Calculated properties

When Sr3SnSe4 [No. 36] is calculated with DD-RSH-CAM with spin-orbit coupling, the calculated E_g is 1.29 eV.
We ran G0W0 from HSE06 on CrVO3 [No. 161] (start: HSE06) and found that its bandgap from single-shot GW on top of HSE06 is 3.26 eV, its minimum direct quasiparticle gap within a single spin channel (G_0W_0, HSE06 starting point) is 3.29 eV, its CBM exchange splitting (G0W0, HSE06 starting point) is 0.00 eV and its energy separation between spin-up and spin-down valence band maxima from one-shot GW on HSE06 is 0.00 eV.
When Co8Ni3Cu3 [No. 123] is calculated with r2SCAN, the mean atomic volume is 10.9 Å3/atom.
As measured, AlPO4 (P3121) has a volume of 12.89 Å³/atom (diffraction). When AlPO4 [No. 184] is calculated with r2SCAN+rVV10, the mean atomic volume is 20.1 Å3/atom.
We ran r2SCAN+rVV10 on LiTaN2 [No. 166] and found that its mean atomic volume is 10.3 Å3/atom.
When K3BO3 [No. 2] is calculated with PBE, the enthalpy of formation is -1.89 eV per atom.
When NaEuPO4 [No. 82] is calculated with r2SCAN, the mean atomic volume is 13.8 Å3/atom.
We ran r2SCAN on Fe3Rh [No. 166] and found that its enthalpy of formation is -0.10 eV per atom.
We ran DD-RSH-CAM with spin-orbit coupling on KTl3Cl4 [P4/mmm] and found that its calculated E_g is 3.65 eV.
We ran r2SCAN+rVV10 on WSeBr4 [No. 2] and found that its net magnetic moment μ is 0.00 μB per atom.
We ran HSEsol on Cs2AgAuCl6 [No. 123] and found that its enthalpy of formation is -1.16 eV per atom.
When TiFeRu4Sn2 [No. 141] is calculated with r2SCAN+rVV10, the site magnetic moment (max.) is 3.37 μB, the μ_0M_s is 0.41 T, the magnitude of the spin polarisation P at the Fermi energy is 63 % and the energy of the lowest non-ferromagnetic order relative to the ferromagnetic state is 76 meV per magnetic atom.
When Tl2Hg3S4 [No. 156] is calculated with r2SCAN+rVV10, the theoretical density is 7.86 g/cm3 and the cohesion energy is 2.38 eV per atom.
When Y2Be2SiO7 (P-421m) is measured, the volume is 10.50 Å³/atom (diffraction). We ran r2SCAN on Y2Be2SiO7 [No. 113] and found that its mean atomic volume is 10.5 Å3/atom.
When Cr3GeN [No. 26] is calculated with r2SCAN, the elastic shear modulus is 54 GPa and the E is 140 GPa.
We ran r2SCAN on Ba6MnHg2Ge [P4/nmm] and found that its calculated E_g is 0.00 eV.
When Ti(SeO3)2 [No. 14] is calculated with HSE06, the calculated E_g is 4.03 eV.
We ran HSE06 on KNbCl6 [No. 146] and found that its calculated E_g is 3.27 eV.
When UO3·H2O [Cc] (no spin) is calculated with r2SCAN+rVV10, the calculated E_g is 2.43 eV.
When Hf4NiP [P4/mcc] is calculated with r2SCAN, the enthalpy of formation is -0.68 eV per atom.
When SrAl2Te4 [No. 125] is calculated with PBE, the net magnetic moment μ is 0.00 μB per atom.
We ran LAK on CaBe2P2 [P-3m1] and found that its theoretical density is 2.47 g/cm3 and its decomposition energy (negative if stable) is -115 meV/atom.
In experiments on FeAl3 (C2/m), the formation enthalpy is -112.1 kJ/mol, or -0.29054 eV/atom (298 K). When FeAl3 [No. 136] (compare: mixture) is calculated with PBE, the PBE-optimized volume is 15.63 Å3/atom and the ΔE_f (PBE) is -0.323 eV per atom.
When TaTc3C [No. 221] is calculated with r2SCAN, the net magnetic moment μ is 0.00 μB per atom.